Calculated properties

We ran PBEsol+D3(BJ) on cubic BP (-0.5% uniaxial strain along [110]) and found that its strain energy is 0.384 meV/atom and its σ_uniaxial (tensile > 0) is -1.992 GPa.

We ran LDA on cubic V3Si and found that its density of states within about 0.2 eV of the Fermi energy is 1.522 states/eV per atom.

When tetragonal YC2 (I4/mmm) (-3% uniaxial strain along [001]) is calculated with r²SCAN (remark: without LO-TO splitting), the highest optical phonon frequency at Γ is 1744 cm-1.

We ran WC on hexagonal diamond Si (at 2 GPa) and found that its CBM effective mass is 0.26 mₑ. Measurements on Si (phase not stated) at ambient pressure find an electron mass of 0.19 m_e (smallest effective mass).

We ran PBEsol on Ti2CAl MAX phase (P63/mmc) and found that its mean atomic volume is 13.6 Å³/atom.

When TaW2Nb (F-43m) is calculated with PBEsol, the Debye temperature ΘD from the average sound velocity is 292.1 K.

We ran PBEsol on Ti3CN2 (P-3m1) and found that its mean atomic volume is 9.5 Å³/atom.

We ran PBE on pyrite-type AuSb2 (at 8 GPa) and found that its mean atomic volume is 23.8 Å³/atom. Experimentally, AuSb2 (Pa-3) at ambient pressure has a volume of 24.60 Å³/atom (diffraction).

When TiNi2Sn (Fm-3m) is calculated with r²SCAN, the mean atomic volume is 14.0 Å³/atom. Experiment gives TiNi2Sn (Fm-3m) a volume of 14.11 Å³/atom (diffraction).

We ran TASK on SiSn (P63mc) (+2.25% biaxial strain in the (0001) plane) and found that its calculated direct band gap is 0.446 eV.

When B2 GaRu (Pm-3m) is calculated with PBEsol, the calculated electronic band gap is 0.00 eV.

We ran PBEsol on Ca3MgS4 (Pm-3m) and found that its isotropic shear modulus μ (Hill approximation) is 43.31 GPa, its polycrystalline Young's modulus (Hill) is 106.2 GPa, its frequency of the highest optical mode at Γ in the computed cell is 285.0 cm-1, its alloy formation enthalpy from the Fm-3m parent compounds CaS and MgS is 48.30 meV/atom, its Poisson's ratio (Voigt–Reuss–Hill average) is 0.226 and its polycrystalline longitudinal elastic wave velocity vl is 6.783 km s⁻¹.